{"formula": "As1 Pd1 Sb1", "sg": "P2_13, No. 198", "xc": "r²SCAN", "B0 [GPa]": 108}
{"formula": "tungsten cobalt silicide WCoSi", "sg": "Ama2, No. 40", "xc": "r²SCAN", "formation energy from the elements [eV per atom]": -0.4}
{"formula": "intermetallic Ba2Ca13Pt6In3", "sg": "C2/m, No. 12", "xc": "r²SCAN", "volume [Å^3/atom]": 29}
{"formula": "Ga1 Ge1 Sb1 Te1 Ti2", "sg": "P-4m2, No. 115", "xc": "r²SCAN", "mass per unit volume [g/cm^3]": 7.01, "cohesive energy per atom [eV per atom]": 3.98, "electronic density of states at the Fermi level N(EF) [per eV per atom]": 0.506}
{"formula": "sodium zirconium nitride NaZr2N3", "sg": "I4/mmm, No. 139", "case": "(1 0 1) slab", "xc": "r²SCAN", "remark": "may be polar", "surface formation energy [J/m²]": 1.4}
{"formula": "intermetallic MnFe3Al", "sg": "P2_1/c, No. 14", "xc": "r²SCAN", "modulus of rigidity (G) [GPa]": 69, "modulus of elasticity [GPa]": 174}
{"formula": "lanthanum bismuth oxide La3Bi5O12", "sg": "P-1, No. 2", "xc": "r2SCANh", "calculated direct band gap [eV]": 2.97, "mass per unit volume [g/cm^3]": 7.74, "ΔE vs. competing phases [meV per atom]": 33}
{"formula": "gallium aluminum oxide GaAl3O6", "sg": "R3, No. 146", "xc": "HSEsol", "calculated band gap Eg [eV]": 7.0, "observed": "GaAl3O6 (alloy, R-3c): band gap = 7.88 eV (film, XPS energy-loss onset)"}
{"formula": "tantalum palladium carbide Ta4Pd2C3", "sg": "P-3m1, No. 164", "case": "(0001) slab", "xc": "RPBE", "RPBE-calculated adsorption energy E_ads for CO [eV]": -0.75}
{"formula": "strontium calcium oxide Sr2CaO3", "sg": "Fddd, No. 70", "xc": "r2SCAN+rVV10", "mass per unit volume [g/cm^3]": 4.60, "ΔE vs. competing phases [meV per atom]": 26, "cohesive energy per atom [eV per atom]": 5.54}
{"formula": "thallium titanium oxide Tl4TiO4", "sg": "I4_1/a, No. 88", "xc": "r2SCAN+rVV10", "net magnetic moment μ [Bohr magnetons per atom]": 0.0}
{"formula": "Ta2BS2", "sg": "R-3m", "xc": "r2SCAN+rVV10", "formation energy from the elements [eV per atom]": -1.1}